With isotropic Eliashberg theory in r2SCAN, we obtain for rhombohedral TiNb8Ga (R3m, no. 160) a superconducting temperature by isotropic Eliashberg theory of 10.5 K.

Calculations on tetragonal TiIn (P4/mmm, no. 123) with isotropic Eliashberg theory in PBEsol yield a superconducting temperature by isotropic Eliashberg theory of 0.0 K.

With isotropic Eliashberg theory in r2SCAN, we obtain for Li4MgAl (Immm) a superconducting temperature by isotropic Eliashberg theory of 0.3 K.

With isotropic Eliashberg theory in PBEsol, we obtain for cubic BiPdS (P213, no. 198) a superconducting temperature by isotropic Eliashberg theory of 0.3 K.

With isotropic Eliashberg theory in PBEsol, we obtain for cubic Li2HgPb (Fm-3m, no. 225) a superconducting temperature by isotropic Eliashberg theory of 2.6 K.

Calculations on hexagonal AuTaS2 (P-6m2, no. 187) with isotropic Eliashberg theory in PBEsol yield a superconducting temperature by isotropic Eliashberg theory of 0.0 K.

With isotropic Eliashberg theory in PBEsol, we obtain for monoclinic LiYCSe (C2/m, no. 12) a superconducting temperature by isotropic Eliashberg theory of 6.5 K.

With isotropic Eliashberg theory in PBEsol, we obtain for cubic Ra3Sr (Pm-3m, no. 221) a superconducting temperature by isotropic Eliashberg theory of 0.0 K.

Calculations on rhombohedral RaNbO3 (R-3m, no. 166) with isotropic Eliashberg theory in PBEsol yield a superconducting temperature by isotropic Eliashberg theory of 0.0 K.

Calculations on cubic YOs2 (Fd-3m, no. 227) with isotropic Eliashberg theory in PBEsol yield a superconducting temperature by isotropic Eliashberg theory of 9.6 K. Experiment gives YOs2 (C14, P63/mmc) a superconducting temperature of 4.7 K.

With isotropic Eliashberg theory in PBEsol, we obtain for orthorhombic Ba2Bi3 (Immm, no. 71) a superconducting temperature by isotropic Eliashberg theory of 3.3 K. When it is measured, the superconducting temperature is 4.4 K.

Calculations on rock-salt ScC (Fm-3m, no. 225) with isotropic Eliashberg theory in PBEsol yield a superconducting temperature by isotropic Eliashberg theory of 6.7 K.

With isotropic Eliashberg theory in PBEsol, we obtain for cubic TcBe2 (Fd-3m, no. 227) a superconducting temperature by isotropic Eliashberg theory of 1.3 K.

Calculations on RaAcPtAu3 (P3m1) with isotropic Eliashberg theory in PBEsol yield a superconducting temperature by isotropic Eliashberg theory of 0.1 K.

With isotropic Eliashberg theory in PBEsol, we obtain for rhombohedral Ac2PBr (R-3m, no. 166) a superconducting temperature by isotropic Eliashberg theory of 0.0 K.

Calculations on cubic Li2PdAs (F-43m, no. 216) with isotropic Eliashberg theory in r2SCAN yield a superconducting temperature by isotropic Eliashberg theory of 3.8 K.

Calculations on SrSn2 (P63/mmc) with isotropic Eliashberg theory in PBEsol yield a superconducting temperature by isotropic Eliashberg theory of 0.6 K.

Calculations on orthorhombic LiLu2S3 (Immm, no. 71) with isotropic Eliashberg theory in PBEsol yield a superconducting temperature by isotropic Eliashberg theory of 0.0 K.

With isotropic Eliashberg theory in PBEsol, we obtain for orthorhombic Nb3ReCo2 (Fmm2, no. 42) a superconducting temperature by isotropic Eliashberg theory of 5.9 K.

With isotropic Eliashberg theory in PBEsol, we obtain for cubic ThOs2 (Fd-3m, no. 227) a superconducting temperature by isotropic Eliashberg theory of 3.9 K.

Calculations on NaSrPt2H6 (P4/mmm) with isotropic Eliashberg theory in PBEsol yield a superconducting temperature by isotropic Eliashberg theory of 0.9 K.

With isotropic Eliashberg theory in PBEsol, we obtain for cubic RhZnSb (F-43m, no. 216) a superconducting temperature by isotropic Eliashberg theory of 4.4 K.

With isotropic Eliashberg theory in r2SCAN, we obtain for tetragonal TcRu2Si2 (I4mm, no. 107) a superconducting temperature by isotropic Eliashberg theory of 5.0 K.

Calculations on NaIn2Sn (P4/mmm) with isotropic Eliashberg theory in PBEsol yield a superconducting temperature by isotropic Eliashberg theory of 2.2 K.